| crystal | symmetry | system | functional | remark | result | expt. |
|---|---|---|---|---|---|---|
| CdI2-type HfS2 | - | ε_[1-100] = +2.4%, uniaxial | r2SCAN+D3(BJ) | - | unit-cell parameter a 3.682 Å; cell length c 5.838 Å; density ρ 5.963 g/cm3; ⟨d_NN⟩ 2.535 Å; shortest Hf–X distance (X in the first shell) 2.535 Å; longest Hf bond length in the first coordination shell 2.557 Å | unstrained HfS2 (P-3m1): a = 3.629 Å (single crystal, 290 K, single-crystal X-ray diffraction), density 6.03 g/cm³ |
| Cd3S2Te | R3m, no. 160 | - | Stillinger-Weber (force field) | - | volume per atom 27.6 A^3/atom | - |
| Lu2InGaN4 | Amm2, no. 38 | - | r2SCAN+D3(BJ)-ATM | - | formation energy -1.01 eV atom⁻¹ | - |
| SnSiO4 | C2221 | - | DFT (PBEsol) | - | volume per atom 16.3 A^3/atom | - |
| Hf5Ni | P4/mmm, no. 123 | keeping the Hf5Pd lattice | DFT (PBEsol) | - | electronic DOS in a window of about ±0.2 eV centered on the Fermi energy 1.042 states/eV per atom | - |
| Co4MnFe3 | Im-3m, no. 229 | - | PBEsol+SOC | - | net magnetization 2.27 μ_B/atom | - |
| rhombohedral NaN3 | - | - | MS1 | - | volume per atom 14.6 A^3/atom | - |
| Al4NP2Sb | P3m1 | on the lattice of Ga4NP2Sb | PET-OMat-S (machine-learned potential) | without LO-TO splitting | maximum zone-center phonon frequency (no LO-TO splitting) 669 cm-1 | - |
| Ag3LuBr6 | R3 | on the lattice of Na3LuBr6 | r2SCAN meta-GGA | without LO-TO splitting | maximum zone-center phonon frequency (no LO-TO splitting) 165 cm-1 | - |
| ordered RuAl0.5Ga0.5 | P4/mmm, no. 123 | - | PET-OMat-S (machine-learned potential) | - | Hill-averaged shear modulus G_H 91.95 GPa; polycrystalline Young's modulus (Hill) 238.8 GPa; C11 333.5 GPa; C12 104.9 GPa; C13 153.1 GPa; C33 287.9 GPa | - |
| Zn3PdAg | C2/c, no. 15 | - | r2SCAN meta-GGA | - | softest optical mode frequency at q = 0 (negative if unstable) 44.76 cm-1 | - |
| In4Sn | C2/m, no. 12 | - | r2SCAN meta-GGA | - | unit-cell parameter a 5.606 Å; cell parameter along the b axis 3.463 Å; cell length c 13.69 Å; density ρ 7.225 g/cm3; ⟨d_NN⟩ 3.281 Å; average distance from Sn to its 12 nearest neighbors 3.364 Å | - |
| Ca2Mg3Ag | R-3m, no. 166 | - | r2SCAN+SOC | doubtful | electronic DOS in a window of about ±0.2 eV centered on the Fermi energy 0.619 states/eV per atom | - |
| Ta3W5 | Cmmm, no. 65 | - | DFT (PBEsol) | without LO-TO splitting | maximum zone-center phonon frequency (no LO-TO splitting) 211 cm-1 | - |
| VFeF6 | R-3, no. 148 | ε_biax = +1% in the (0001) plane | DFT (PBEsol) | - | volume per atom 14.0 A^3/atom | - |
| Ag3BiS4 | I-42m, no. 121 | - | SevenNet-0 (machine-learned potential) | doubtful: it relaxed to a cell whose proportions differ from the given one's by over 8% | softest optical mode frequency at q = 0 (negative if unstable) 25.87 cm-1 | - |
| rhombohedral Ni3C | - | ε_[11-20] = +1%, uniaxial | MACE-MPA-0 (machine-learned potential) | - | strain energy 0.581 meV atom⁻¹; uniaxial stress (tension positive) 1.905 GPa | - |
| RbZn2BO3Br2 | R32 | - | SevenNet-l3i5 (machine-learned potential) | - | softest optical mode frequency at q = 0 (negative if unstable) 31.71 cm-1 | - |
| Al4NP3 | P3m1, no. 156 | - | r2SCAN meta-GGA | - | softest optical mode frequency at q = 0 (negative if unstable) 86.71 cm-1 | - |
| Ca4Al3CoO10 | C2, no. 5 | - | r2SCAN meta-GGA | - | density ρ 3.713 g/cm3; ⟨d_NN⟩ 1.916 Å; unit-cell parameter a 15.48 Å; cell parameter along the b axis 5.201 Å; cell length c 5.433 Å; angle β between the conventional lattice vectors a and c 109.7 deg | - |
| Sr6ZrO8 | Fm-3m, no. 225 | P = 8 GPa | r2SCAN meta-GGA | - | calculated minimum direct band gap 4.399 eV | - |
| Ti4IrAu | P4/mmm, no. 123 | - | DFT (PBEsol) | - | softest optical mode frequency at q = 0 (negative if unstable) 69.51 cm-1 | - |
| LuScBiTe | P1, no. 1 | - | r2SCAN meta-GGA | - | volume per atom 27.5 A^3/atom | - |
| ordered Cs0.5Rb0.5Se | Pmc21, no. 26 | - | DFT (PBEsol) | - | compression modulus 14 GPa | - |
| LiFeF6 | R-3 | - | PBEsol0 | - | net magnetization 0.38 μ_B/atom | - |
| V3InC2 | P63/mmc, no. 194 | - | DFT (PBEsol) | - | volume per atom 11.5 A^3/atom | - |
| KMgBO3 | C2/c, no. 15 | - | HSE06 hybrid DFT | - | calculated minimum direct band gap 6.161 eV | - |
| NaLuRuH6 | F-43m, no. 216 | [110], [001] shear strain component = +6.75% | r2SCAN meta-GGA | - | static dielectric constant 12.8 | - |
| CsScS2 | P63/mmc | at 3 GPa | r2SCAN+D3(BJ)-ATM | - | softest optical mode frequency at q = 0 (negative if unstable) 55.25 cm-1; average high-frequency dielectric constant 5.532; static refractive index n(0) averaged over directions 2.352; double refraction (n_e − n_o) -0.183 | - |
| MnCo2CuN | P4/mmm, no. 123 | - | HSE06 hybrid DFT | without LO-TO splitting | maximum zone-center phonon frequency (no LO-TO splitting) 727 cm-1 | - |
| ordered Hf0.5Zr1.5Ni | P4mm, no. 99 | - | DFT (PBEsol) | - | formation energy -0.28 eV atom⁻¹ | - |
| CsTlIn2I4 | P2/m | - | DFT (PBEsol) | - | calculated minimum direct band gap 1.845 eV | - |